{"compound": "ordered Mo0.5W0.5S2", "system": "two-dimensional structure, +4.5% uniaxial strain in its plane, at right angles to a shortest lattice vector, other dimensions held", "method": "LAK", "conduction band minimum below the vacuum level [eV]": 4.55}
{"compound": "α-cobalt(II) sulfate", "method": "r²SCAN", "lowest zone-center optical phonon frequency (negative if imaginary) [cm-1]": 114.3}
{"compound": "K3Cl2Br", "space_group": "I4/mmm", "system": "+3% uniaxial strain along [110], other dimensions held", "method": "TPSS", "calculated E_gap [eV]": 5.19}
{"compound": "TiTaSi2", "space_group": "P-6m2", "system": "+3.38% shear strain between [11-20] and [0001]", "method": "GGA-PBEsol", "calculated E_gap [eV]": 0.00}
{"compound": "InGa5As6", "space_group": "Pmm2", "system": "+2.25% shear strain between [001] and [100]", "method": "GGA-PBEsol", "mean nearest-neighbour (NN) spacing [Å]": 2.460, "min. As–1NN distance [Å]": 2.443, "maximum distance from As to its first-shell neighbors [Å]": 2.615}
{"compound": "ordered Hf0.75Zr0.25O2", "space_group": "Pmm2", "system": "-1.5% biaxial strain in the (010) plane", "method": "GGA-PBEsol", "average volume per atom [A^3/atom]": 10.8}
{"compound": "PbSnF2Br2", "space_group": "P4mm", "method": "GGA-PBE", "CBM effective mass [mₑ]": 0.41}
{"compound": "ordered InTe0.5Se0.5", "space_group": "R3m", "method": "MACE-MPA-0+D3(BJ) (machine-learned potential)", "K_0 [GPa]": 25}
{"compound": "PtCd4", "space_group": "P4/nbm", "method": "GGA-PBEsol", "calculated E_gap [eV]": 0.00}
{"compound": "selenium", "space_group": "P3_121", "method": "PBE+D3(BJ)", "CBM effective mass [mₑ]": 0.10}
{"compound": "ordered Sn0.5Ge0.5Se2", "system": "two-dimensional structure, -1.2% biaxial strain in its plane", "method": "GGA-PBE", "remark": "doubtful: the gap is so narrow that the bands may be inverted", "CBM effective mass [mₑ]": 0.37}
{"compound": "RuPt", "space_group": "P4/mmm", "system": "+1.6% biaxial strain in the (001) plane", "method": "r²SCAN", "unit-cell parameter a [Å]": 2.758, "unit cell dimension c [Å]": 3.843, "ρ_calc [g cm⁻³]": 16.83, "mean nearest-neighbour (NN) spacing [Å]": 2.738, "min. Pt–1NN distance [Å]": 2.738, "maximum distance from Pt to its first-shell neighbors [Å]": 2.758}
{"compound": "AsGaSe2Te", "space_group": "R3m", "method": "PBE+D3(BJ)", "average volume per atom [A^3/atom]": 23.5}
{"compound": "indium monoselenide", "space_group": "R3m", "system": "-0.75% biaxial strain in the (0001) plane", "method": "PBE+D3(BJ)", "average volume per atom [A^3/atom]": 28.8}
{"compound": "VHfS2Se2", "system": "two-dimensional structure, +1% uniaxial strain along a shortest lattice vector", "method": "MACE-MPA-0 (machine-learned potential)", "E(ε) − E(0) [meV/atom]": 0.680, "σ_2D (uniaxial, tensile positive) [N/m]": 0.600}
{"compound": "Mg3Fe3As4", "space_group": "P-43m", "method": "GGA-PBEsol", "remark": "not the ground state; without LO-TO splitting", "highest optical phonon frequency at Γ [cm-1]": 306}
{"compound": "LaRu3Si2", "space_group": "P6/mmm", "system": "+1.5% uniaxial strain along [0001]", "method": "MACE-MPA-0 (machine-learned potential)", "remark": "without LO-TO splitting", "highest optical phonon frequency at Γ [cm-1]": 369}
{"compound": "GaAl5As6", "space_group": "Pmm2", "method": "GGA-PBEsol", "hole eff. mass (directional harmonic avg.) [mₑ]": 0.207}
{"compound": "CeC3O6H3", "space_group": "R3m", "system": "+2% biaxial strain in the (0001) plane, other dimensions held", "method": "MACE-MPA-0 (machine-learned potential)", "E(ε) − E(0) [meV/atom]": 3.842, "mean in-plane stress (negative in compression) [GPa]": 2.742}
{"compound": "CdHgZr2S6", "space_group": "R32", "method": "PBE0@PBE", "calculated minimum direct band gap [eV]": 2.996}
{"compound": "TaTi3Ge4Si4", "space_group": "C2", "method": "PET-OMat-S (machine-learned potential)", "average volume per atom [A^3/atom]": 15.3}
{"compound": "NbW3Se8", "space_group": "Pmm2", "system": "-1% uniaxial strain along [100]", "method": "r2SCAN+D3(BJ)", "average volume per atom [A^3/atom]": 20.7}
{"compound": "α-zirconium", "method": "GGA-PBEsol", "average volume per atom [A^3/atom]": 22.5, "experiment": "volume 23.28 Å³/atom (diffraction)"}
{"compound": "YSc2N3", "space_group": "P-3m1", "system": "+1% biaxial strain in the (0001) plane", "method": "SevenNet-l3i5 (machine-learned potential)", "average volume per atom [A^3/atom]": 12.8}
{"compound": "Ti3Nb2VN6", "space_group": "Amm2", "system": "+3% biaxial strain in the (001) plane, other dimensions held", "method": "GGA-PBEsol", "DOS within ~0.4 eV of E_F [states/eV per atom]": 0.489}
{"compound": "ordered Hf0.5Zr0.5N", "space_group": "P-6m2", "system": "-1.5% biaxial strain in the (0001) plane", "method": "GGA-PBEsol", "DOS within ~0.4 eV of E_F [states/eV per atom]": 0.279}
{"compound": "K4BiAsO5", "space_group": "Amm2", "method": "PBEsol+D3", "remark": "without LO-TO splitting", "highest optical phonon frequency at Γ [cm-1]": 718}
{"compound": "ordered In0.5Ga0.5Te", "system": "two-dimensional structure", "method": "HSE06@PBE", "calculated minimum direct band gap [eV]": 2.070}
{"compound": "MgScGe2", "space_group": "Amm2", "system": "+1.6% biaxial strain in the (001) plane, other dimensions held", "method": "GGA-PBEsol", "calculated E_gap [eV]": 0.00}
{"compound": "GeWO5", "space_group": "Pm", "method": "GGA-PBEsol", "formation energy [eV per atom]": -1.81}
{"compound": "LiMgPt4", "space_group": "P-6", "system": "+1.2% biaxial strain in the (0001) plane", "method": "PW91", "average volume per atom [A^3/atom]": 15.5}
{"compound": "Na3H6NbO7", "space_group": "R3", "system": "on the lattice of Na3H6VO7", "method": "PBE0", "calculated minimum direct band gap [eV]": 7.396}